Computed values

Q: What does DFT (PBEsol) give for Cu₃Pt₂Sr (space group P6/mmm, hexagonal)?
A: The volume is 17 Å³/atom.

Task: estimate the DFT (PBEsol) result for SrPbSn2O6 (space group Imm2).
Answer: volume 13 Å³/atom

Task: estimate the SevenNet-l3i5 (machine-learned potential) result for L12 Co₃Cr (space group Pm3̄m, cubic).
Answer: volume 11 Å³/atom

Q: What does DFT (r2SCAN) give for NaLaVO4 (space group P4/nmm) (-1.5% uniaxial strain along [001]) (remark: not the ground state)?
A: The volume is 13 Å³/atom.

Task: estimate the hybrid DFT (HSE06) result for As₆Ga₅In (space group P31m, trigonal).
Answer: volume 24 Å³/atom

Q: What does hybrid DFT (HSE06) give for AgCuN₂O₂Sn₂ (space group Pm, monoclinic)?
A: The volume is 18 Å³/atom.

Task: estimate the BEEF-vdW result for Rh₃ScY₂ (space group P4/mmm, tetragonal).
Answer: volume 19 Å³/atom

Task: estimate the DFT (PBEsol) result for CoSb2-type IrN₂ (+1.2% biaxial strain in the (010) plane).
Answer: volume 9 Å³/atom

Task: estimate the DFT (r2SCAN) result for AsIn₂N (space group P3m1, trigonal) (+1.5% biaxial strain in the (10-10) plane).
Answer: volume 22 Å³/atom

Q: What does PET-OMat-S (machine-learned potential) give for HfAuAl (space group F-43m)?
A: The volume is 21 Å³/atom.

Q: What does PET-MAD-S 1.6 (machine-learned potential) give for HfInZnZr (space group I4/mmm, tetragonal) (at 15 GPa)?
A: The volume is 17 Å³/atom.

Q: What does vdW-DF3-opt1 give for CN₃Zr₄ (space group R3̄m, rhombohedral) (at 9 GPa)?
A: The volume is 12 Å³/atom.

Task: estimate the MACE-MPA-0 (machine-learned potential) result for CdO (space group Fm3̄m, cubic).
Answer: volume 14 Å³/atom
Experiment gives CdO (Fm-3m) a volume of 12.95 Å³/atom (diffraction).

Task: estimate the DFT (PBEsol) result for B1 CTi (-1% uniaxial strain along [111]).
Answer: volume 10 Å³/atom
Measurements on unstrained CTi (Fm-3m) find a volume of 10.13 Å³/atom (diffraction).

Task: estimate the DFT (r2SCAN) result for Cd₂HgSTe₂ (space group Imm2, orthorhombic).
Answer: volume 32 Å³/atom

Task: estimate the DFT-LDA result for Hg₅MgSe₄Te₂ (space group P3m1, trigonal) (-2% biaxial strain in the (0001) plane).
Answer: volume 29 Å³/atom

Task: estimate the WC result for AgAlZr₂ (space group P4/mmm, tetragonal).
Answer: volume 19 Å³/atom

Q: What does DFT (r2SCAN) give for Cu₂HgS₄Sn (space group I4̄2m, tetragonal) (+2% uniaxial strain along [110])?
A: The volume is 21 Å³/atom.

Task: estimate the DFT (r2SCAN) result for CdO₄Zn₃ (space group P4̄m2, tetragonal).
Answer: volume 13 Å³/atom

Q: What does hybrid DFT (HSE06) give for Ta₁₀VZr (space group C2/m, monoclinic)?
A: The volume is 18 Å³/atom.

Task: estimate the LAK result for Al₆MoNb (space group Cmmm, orthorhombic).
Answer: volume 16 Å³/atom

Task: estimate the vdW-DF3-opt2 result for AuNb₂Ta₂ (space group C2/m, monoclinic).
Answer: volume 18 Å³/atom

Task: estimate the DFT (PBEsol) result for MnO₄Pt (space group I4₁md, tetragonal).
Answer: volume 10 Å³/atom

Q: What does DFT (PBEsol) give for CuNiO₂ (space group C2/m, monoclinic)?
A: The volume is 9 Å³/atom.